Computed values

Compound	Symmetry	System	Method	Remark	Result	observed
orthorhombic Cd2OS	Cmc2_1, #36	(110) surface, t_film = 10.5 Å	r2SCAN	doubtful: the cells may differ in a second way, such as a distortion that only some of them made, so their differences needn't come from the stated change	ionization potential 5.88 eV	-
orthorhombic CaMg3O4	Cmmm, #65	Na_{Ca}, substituted fraction x = 1/6	r2SCAN	-	a-axis length 6.174 Å; unit-cell parameter b 8.731 Å; lattice constant c 3.079 Å; average of the 6 shortest interatomic distances from the doping site 2.277 Å; relative change in mean atomic volume -0.813 %	-
hexagonal Hf4InGaN2	P-6m2, #187	O_{N}, substituted fraction x = 1/8	HSE06	doubtful	energy of substitution -0.52 eV	-
alpha-titanium trichloride	R-3, #148	isolated sheet, 1 monolayer	r2SCAN+D3(BJ)	-	electron affinity 5.05 eV	-
zeta-niobium pentoxide	-	vanadium on the Nb site, substituted fraction x = 1/8	PBEsol	-	calculated largest energy gap near the Fermi level 2.245 eV; calculated HOMO-LUMO energy gap ΔEHL 2.245 eV	Nb2O5 (phase not stated): band gap 3.4 eV (n-type)
tetragonal MgY4Ag5	P4/mmm, #123	neutral V_{Ag} (site 1 of 3), 40-atom supercell, referenced to the pure elements	r2SCAN+D3(BJ)-ATM	-	E_f 1.50 eV	-
Pb5Sn3SeTe7	R3m	Sb substituting for Te (site 5 of 7), 14.3% Sb	r2SCAN	-	a-axis length 4.509 Å; lattice constant c 89.30 Å; average of the 6 shortest interatomic distances from the doping site 3.123 Å; relative change in mean atomic volume -1.337 %	-
AlB2-type yttrium diboride	P6/mmm, #191	-	r2SCAN	-	density of electronic states g(E) within roughly 0.4 eV on either side of the Fermi level 0.285 states/eV per atom	-
tetragonal Ti3IrRh2	P4/mmm, #123	-	r2SCAN	-	density of electronic states g(E) within roughly 0.4 eV on either side of the Fermi level 0.972 states/eV per atom	-
tetragonal ScPd9Ag2	P4/mmm, #123	Cu_{Ag}, substituted fraction x = 1/8	PBEsol	-	density of electronic states g(E) within roughly 0.4 eV on either side of the Fermi level 0.862 states/eV per atom	-
monoclinic ZnGa6SnN8	Pm, #6	neutral Zn_{Ga} (site 5 of 6), 32-atom supercell, referenced to the pure elements	r2SCAN	-	E_f 2.16 eV	-
tetragonal Mg4ScSe5	I4/mmm, #139	Cd_{Mg} (site 2 of 2), substituted fraction x = 1/20	TM	doubtful: it includes the strain energy of another functional's geometry	energy of substitution 1.59 eV	-
hexagonal SrRh3Zn2	P6/mmm, #191	-	r2SCAN	-	elastic constant C33 234.5 GPa; elastic constant C44 60.33 GPa; Poisson's ratio νH in the Hill approximation 0.317; longitudinal wave velocity of the polycrystalline aggregate 4.857 km s⁻¹; transverse elastic wave velocity in the polycrystal 2.514 km s⁻¹; Debye temperature from elastic constants 323.4 K	-
CsKSr2STe2	Cm	-	DD-r2SCANH	-	calculated Eg 3.46 eV	-
cubic MnPd2Sn	Fm-3m, #225	Ga_{Sn}, substituted fraction x = 1/8	r2SCAN	-	a-axis length 6.363 Å; average of the 8 shortest interatomic distances from the doping site 2.665 Å; relative change in mean atomic volume -1.306 %	-
MnNi4Si4Ge2	C2	-	r2SCAN+rVV10	doubtful: it includes the strain energy of another functional's geometry	enthalpy of mixing ΔH_mix from the I-42m end members MnNi4Ge6 and MnNi4Si6 4.803 meV per atom	-
VAu5	P2/m	-	AM05	-	density of electronic states g(E) within roughly 0.4 eV on either side of the Fermi level 0.812 states/eV per atom; spin polarization near the Fermi level 47.81 %; largest single-site spin moment (m_max) 2.219 Bohr magnetons	-
rhombohedral AlNbC2	R-3m, #166	(11-20) surface, t_film = 6.2 Å	PBEsol	-	calculated Eg 0.00 eV	-
orthorhombic CoNi3Al3	Imm2, #44	-	PBEsol	-	longitudinal wave velocity of the polycrystalline aggregate 6.286 km s⁻¹; transverse elastic wave velocity in the polycrystal 3.152 km s⁻¹; Debye temperature from elastic constants 462.6 K	-
rhombohedral BaCaF2	R-3m, #166	(10-10) surface, t_film = 5.0 Å	r2SCAN+SOC	-	calculated Eg 0.00 eV	-
Ca2ScIn3O8	Cm	-	GW (G0W0@r2SCAN)	-	calculated Eg 4.11 eV	-
Cs4Pb4I3Cl9	Pm	-	r2SCAN	-	mean I NN distance 3.228 Å; mean Cl NN distance 2.860 Å	-
hexagonal Sc5Si3	P6_3/mcm, #193	-	rev-vdW-DF2	-	density of electronic states g(E) within roughly 0.4 eV on either side of the Fermi level 0.700 states/eV per atom	-
CsCl-type RhIn	-	Pb_{In}, substituted fraction x = 1/16	r2SCAN+SOC	-	energy of substitution 1.64 eV	-
Ba2PdPH	P21/m	-	LDA	-	calculated Eg 0.22 eV	-
RuPt8	I4/mmm	Pd substituting for Pt (next to 10 Pt and 2 Ru), 1 in 24	r2SCAN+SOC	-	density of electronic states g(E) within roughly 0.4 eV on either side of the Fermi level 1.379 states/eV per atom	-
NiCu3	R-3m	-	SevenNet-l3i5 (machine-learned potential)	-	V/N 11.6 Å³/atom	-
hexagonal Ta2PtAl3	P6_3/mmc, #194	(10-10) surface, t_film = 8.9 Å	EAM (force field)	-	surface energy γ 1.36 J/m²	-
orthorhombic CrRu2	Pnma, #62	(010) surface, t_film = 8.0 Å	vdW-DF2	-	density of electronic states g(E) within roughly 0.2 eV on either side of the Fermi level 1.094 states/eV per atom	-
rhombohedral La5NS4	R-3m, #166	(010) surface, t_film = 7.9 Å	r2SCAN+D3(BJ)	-	surface energy γ 1.26 J/m²	-
orthorhombic NbPd2	Immm, #71	(010) surface, t_film = 11.7 Å	TASK	-	density of electronic states g(E) within roughly 0.2 eV on either side of the Fermi level 0.735 states/eV per atom	-
tetragonal Na2CrO4 (sodium chromate)	I-42m, #121	-	r2SCAN+rVV10	-	V/N 17.0 Å³/atom	Na2CrO4 (Cmcm): volume 13.84 Å³/atom (diffraction)